First-principles data

Task: estimate the DFT-r2SCAN result for PbBi6O12 (space group P-1).
Answer: volume 15.6 Å³ per atom

Task: estimate the DFT-r2SCAN result for AgGaAlP5 (space group I-4).
Answer: shear modulus 47 GPa and Young's modulus 120 GPa

Task: estimate the r2SCAN+U result for Be18Al3CrO24 (space group P-31m) (remark: the magnetic order is undecided).
Answer: largest atomic moment 2.49 μB, magnetisation 0.10 T and lead of parallel spins over the best other order -1 meV per magnetic atom

Task: estimate the r2SCAN+D4 result for LiCuTe (space group R-3m).
Answer: volume 20.1 Å³ per atom

Task: estimate the r2SCAN+rVV10 result for CsDy3Se5(101) surface (space group Pnma).
Answer: surface energy 0.49 J/m²

Q: What does r2SCAN+rVV10 give for Rb3Cu5Se5(101) surface (space group Imm2)?
A: The surface energy is 0.31 J/m².

Task: estimate the r2SCAN+rVV10 result for TaF3 (space group Pm-3m).
Answer: spin polarisation of the current, negative for the minority spin 100 %, root-mean-square Fermi velocity 3.50 10⁵ m/s, lowest plasma frequency of any direction 2.91 eV, resistivity times mean free path 20.9 10⁻¹⁶ Ω m², resistivity times mean free path, along the best axis 20.9 10⁻¹⁶ Ω m² and resistivity times mean free path, along the worst axis 20.9 10⁻¹⁶ Ω m²

Q: What does Boltzmann equation in PET-MAD, on a structure that the potential relaxed and DFT didn't give for NaYHf2N4 (space group R-3m) (temperature: 300)?
A: The mean lattice thermal conductivity at 300 K by the Boltzmann equation in a learned potential is 10.21 W/(m K), the lattice thermal conductivity in its best direction at 300 K by the Boltzmann equation in a learned potential is 13.76 W/(m K), the lattice thermal conductivity in its worst direction at 300 K by the Boltzmann equation in a learned potential is 3.13 W/(m K), the ratio of the best direction's lattice thermal conductivity to the worst's at 300 K by the Boltzmann equation in a learned potential is 4.40, the mean lattice thermal conductivity with one isotope of each element at 300 K by the Boltzmann equation in a learned potential is 10.27 W/(m K) and the mean width of the phonons, as a share of their frequency, at 300 K by the Boltzmann equation in a learned potential is 1.55 %.

Q: What does DFT-r2SCAN give for Na2In2Mo9Se11 (space group C2/c) (temperature: 300)?
A: The share of the heat-carrying phonons' scattering that is by four-phonon collisions at 300 K by the Boltzmann equation in r2SCAN is 18.3 % and the free path beyond which half of the heat is carried at 300 K by the Boltzmann equation in r2SCAN is 17.1 nm.

Q: What does r2SCAN+rVV10 give for ordered Sb2Te2.5Se0.5 (space group R-3m)?
A: The net moment is 0.00 μB per atom.

Q: What does DFT-r2SCAN give for Cs3SrSiS4Br (space group P21/c) (temperature: 300)?
A: The lattice thermal conductivity in its best direction at 300 K by the Boltzmann equation in r2SCAN is 0.26 W/(m K), the mean lattice thermal conductivity with one isotope of each element at 300 K by the Boltzmann equation in r2SCAN is 0.23 W/(m K), the share of the heat-carrying phonons' scattering that is by four-phonon collisions at 300 K by the Boltzmann equation in r2SCAN is 23.2 %, the free path beyond which half of the heat is carried at 300 K by the Boltzmann equation in r2SCAN is 1.6 nm, the lattice thermal conductivity along a at 300 K by the Boltzmann equation in r2SCAN is 0.17 W/(m K) and the lattice thermal conductivity along b at 300 K by the Boltzmann equation in r2SCAN is 0.24 W/(m K).

Q: What does r2SCAN+rVV10 give for LiMoO3 (space group R3c)?
A: The spin polarisation of the current, negative for the minority spin is 0.00 %, the root-mean-square Fermi velocity is 5.33 10⁵ m/s, the lowest plasma frequency of any direction is 4.38 eV, the resistivity times mean free path is 12.6 10⁻¹⁶ Ω m², the resistivity times mean free path, along the best axis is 11.0 10⁻¹⁶ Ω m² and the resistivity times mean free path, along the worst axis is 13.6 10⁻¹⁶ Ω m².

Task: estimate the DFT-HSE06 result for LiCuO2 (space group P21/c).
Answer: volume 9.1 Å³ per atom

Q: What does r2SCAN with independent particles and HSE06's gap give for PtS2 (space group R-3m) (gap: HSE06, wavelength: 589, thickness: 500)?
A: The spread of the onset of absorption between polarisations is 0.25 eV, the absorption coefficient at 589 nm is 4.61 per μm, the limiting solar efficiency of a film 500 nm thick is 16.9 % and the electronic permittivity by independent particles is 11.72.

Task: estimate the DFT-HSE06 result for BeGeF6 (space group R-3).
Answer: computed least direct gap 8.62 eV and computed band gap with spin-orbit coupling 8.60 eV

Task: estimate the r2SCAN+rVV10 result for Ba8O7 (space group Fm-3m).
Answer: density 5.96 g/cm³, energy above competing phases 45 meV/atom, cohesive energy 5.11 eV/atom and states at Fermi level 0.21 per eV per atom

Q: What does DFT-r2SCAN give for ordered Na2Ga0.5Al0.5TaO5(110) surface (space group Pmc21)?
A: The surface energy is 1.20 J/m².

Task: estimate the DFT-r2SCAN result for BaZnGe3 (space group I4mm).
Answer: spread of the superconducting gap over the Fermi surface in r2SCAN, with any correction for spin-orbit coupling 51 %, London penetration depth without defects in r2SCAN, with any correction for spin-orbit coupling 42 nm, coherence length without defects in r2SCAN, with any correction for spin-orbit coupling 488 nm, product of λ and the phonons' mean square energy in r2SCAN, with any correction for spin-orbit coupling 113 meV², logarithmic mean energy of the phonons that couple in r2SCAN, with any correction for spin-orbit coupling 11.4 meV and depairing current density without defects 12 MA/cm²

Q: What does HSE06 with spin-orbit coupling where it matters, at 300 K give for HgVO3 (space group P-1) (carriers: holes)?
A: The density-of-states mass of the holes in HSE06 is 1.44 mₑ.

Task: estimate the r2SCAN, with independent particles result for TaWCuAl5 (space group Pmm2).
Answer: film's extinction coefficient k at 365 nm 2.85 and film's refractive index n at 365 nm 3.78

Task: estimate the r2SCAN+rVV10 result for RbAsCl6(110) surface (space group F-43m).
Answer: ionization potential 7.41 eV

Experimentally, V2O5 (Pmmn) has a volume of 12.80 Å³/atom (292 K, diffraction).
Q: What does r2SCAN+D4 give for orthorhombic vanadia (space group Pmmn)?
A: The volume is 12.5 Å³ per atom.

Task: estimate the HSE06, with r2SCAN's spin-orbit correction result for HgCdAsI (space group Pna21) (wavelength: 355, thickness: 2000, diameter: 80, bias: 5, gap: HSE06, bands: semilocal).
Answer: computed band gap in the photodiode 2.29 eV

Task: estimate the r2SCANh result for TlPaO3 (space group Pm-3m).
Answer: electronic permittivity 5.23, lowest optical vibration at Γ 53 cm⁻¹ and highest vibration at Γ, with the longitudinal shift 650 cm⁻¹